Calculated properties

hexagonal ZnS, biaxial ε∥ = +1%, (0001) plane by Stillinger-Weber (force field) (remark: without LO-TO splitting) => highest Γ-point phonon frequency 470 cm^-1 [measured: unstrained ZnS (F-43m): highest zone-centre phonon = 277 cm⁻¹ (Raman scattering at room temperature)]